Computed values

formula, symmetry, case, method, remark, calculated band gap [eV], experimental value
Cs2P4O11, C2, -, DD-r²SCANH with spin-orbit coupling, -, 10.0, -
RbAlS2, I-42d, -, HSE06, -, 4.8, -
Lu2BeB2O7, P-42_1m, -, HSE06, -, 7.1, -
CsSrScBr6, I-4, -, r²SCAN+rVV10, -, 3.4, -
half-Heusler LiMgBi, -, -, HSE06 with spin-orbit coupling, -, 0.5, band gap = 0.4 eV (antifluorite type)
BaTbAgTe3, Cmcm, -, HSE06, 4f levels left out, 1.3, -
Sr2OTe, I-42d, -, HSE06, -, 3.0, -
Sr3MoO6, P2_1/c, start: r²SCAN, GW (G0W0 from r²SCAN), -, 4.1, -
GeCH3F3, R3m, -, rev-vdW-DF2, -, 5.7, -
rock-salt RbH, Fm-3m, -, HSE06, -, 3.9, "band gap = 4.91 eV (powder, optical transmission)"
La2Mn2O3Se2, I4/mmm, -, r2SCAN, -, 1.3, "optical gap = 1.38 eV (powder, absorption onset)"
TcSiB, Pnma, -, r2SCAN, -, 0.0, -
CrS (chromium(II) sulfide), Cmcm, -, r²SCAN+rVV10, -, 0.0, -
CsIOCl2, Pba2, -, HSE06, -, 2.2, -
NaAuS, Fddd, -, HSE06, -, 2.8, -
LiLa2TaO6, C2/m, -, r2SCAN, -, 4.4, -